- GaMg2CuSe4 in Pmn21, #31: r2SCAN+rVV10 formation enthalpy -0.98 eV/atom
- Nb2LiO5 in Cmcm, #63, (110) surface: r2SCAN work function Φ 3.05 eV
- ScLi3O3 in P-31m, #162: r2SCAN formation enthalpy -2.60 eV/atom
- Ag3Cu4 in I4/mmm, #139, (001) surface: r2SCAN γ_surf 1.01 J/m2
- Cu2La2Ge3 in Cmcm, #63: r2SCAN total magnetic moment per atom 0.00 μB per atom
- Mg32Bi15PO72 in P3, #143: HSE06 calculated band-gap energy (incl. SOC) 2.65 eV
- pyrochlore calcium pyrotantalate, (111) surface: r2SCAN γ_surf 1.55 J/m2
- CdNaGe in P21/c, #14, (010) surface: r2SCAN work function Φ 3.39 eV
- SnIn4O8 in C2/m, #12: r2SCAN total magnetic moment per atom 0.00 μB per atom
- CdNa2GeS4 in Pmn21, #31, (230) surface: r2SCAN γ_surf 0.27 J/m2
- ZnLaCsTe3 in Cmcm, #63: HSE06+D3 formation enthalpy -1.31 eV/atom
- BiHgTi6 in Pm-3, #200: r2SCAN total magnetic moment per atom 0.00 μB per atom
- SrAl2O4 in P21: r2SCAN V/N 13.7 Å³ per atom; vs measured: volume 13.71 Å³/atom (diffraction)
- FeVAs2 in Pmc21, #26: r2SCAN density ρ 6.87 g/cm^3, E_hull (compound itself excluded from the hull) 37 meV/atom, cohesive energy E_c 4.11 eV/atom, electronic density of states at the Fermi level N(E_F) 0.40 per eV per atom
- LaVO4 (lanthanum vanadate) in P21/c, #14: r2SCAN ε_∞ (r2SCAN) 4.20
- NdLiS2 in P21/c, #14, (11-1) surface: r2SCAN+rVV10 γ_surf 0.71 J/m2